compound & symmetry & theory & remark & result & observed \\
\hline
CaNiF5 & No. 15 & PBE+U & - & maximum site-projected spin moment 2.330 μB & - \\
CoCd3O4 & No. 6 & DFT (PBEsol) & - & maximum site-projected spin moment 2.306 μB & - \\
NaFeO2 & No. 12 & PBEsol+U & - & maximum site-projected spin moment 4.133 μB & NaFeO2 (β, Pna21): ordered moment = 4.2 μB (for Fe, 290 K) \\
MnO2 & No. 58 & PBE+D3(BJ) & not the ground state & maximum site-projected spin moment 2.728 μB; ΔE relative to Pnma -1.99 meV per atom & MnO2 (rutile, P42/mnm): ordered moment = 2.34 μB (for Mn, neutron scattering) \\